DFT results

Within WC, IrMnS₄ (P2₁/c) is found to have a calculated band gap E_g of 0.00 eV.
wurtzite InAs (P6₃mc) was studied in GFN1-xTB (tight binding), where its lowest ω_opt(Γ) (< 0 if imaginary) equals 15.26 cm-1.
Ni₆GeSi (P4/mmm) (biaxial ε_∥ = -3%, (001) plane) was studied in optB88-vdW (remark: doubtful), where its DOS within ~0.2 eV of E_F equals 0.440 states/eV per atom.
BaPbTiSnO6 (F-43m) (+2.4% uniaxial strain along [001]) was studied in HSEsol, where its calculated band gap E_g equals 4.12 eV.
HfWCN (P3m1) was studied in LDA, where its E_f equals -0.85 eV atom⁻¹.
Within PBEsol, SbInNi₂O₆ (R3) (biaxial ε_∥ = +3%, (0001) plane) is found to have a magnetic moment per atom of 0.00 μB/atom.
Within PET-OMat-S (machine-learned potential), ThSi (P63/mmc) (-3% uniaxial strain along [0001]) is found to have an atomic volume of 32.7 A^3/atom. When unstrained ThSi (Pnma) is measured, the volume is 24.08 Å³/atom (diffraction).
Within PBEsol, LaI₃ (P6₃/m) is found to have a calculated direct gap E_g,dir of 2.343 eV.
CsK₂CrO₃ (Cmcm) was studied in PBE+U, where its E_f equals -1.71 eV atom⁻¹.
SnSiO4 (Cmmm) was studied in PBE, where its length of lattice vector a equals 6.331 Å, its length of lattice vector b equals 6.503 Å, its lattice parameter c equals 2.978 Å, its D_calc equals 5.711 g/cm3, its average nearest-neighbor distance ⟨d_NN⟩ equals 1.858 Å and its shortest Si–neighbor distance in the first coordination shell equals 1.785 Å.
Within PBE, PdCoB (Fmmm) is found to have an atomic volume of 10.5 A^3/atom.
Within LDA, a free-standing 2D crystal of Zn₃CoBr₈ is found to have a magnetic moment per atom of 0.25 μB/atom.
Within PBE, ScTaO₄ (P-4m2) is found to have an atomic volume of 10.8 A^3/atom.
NbC (P6₃/mmc) was studied in SCAN (remark: doubtful: it includes the strain energy of another functional's geometry), where its E_f equals -0.54 eV atom⁻¹. In the lab, NbC (cubic, Fm-3m) shows a formation enthalpy of -138.1 kJ/mol (298 K).
Within PBE, HfZrAs₄ (Pmn2₁) (biaxial ε_∥ = +1.5%, (100) plane) is found to have a calculated band gap E_g of 0.00 eV.
double perovskite Cs₂NaInCl₆ (biaxial ε_∥ = +1.6%, (001) plane) was studied in PBE, where its electron band mass equals 0.44 m0.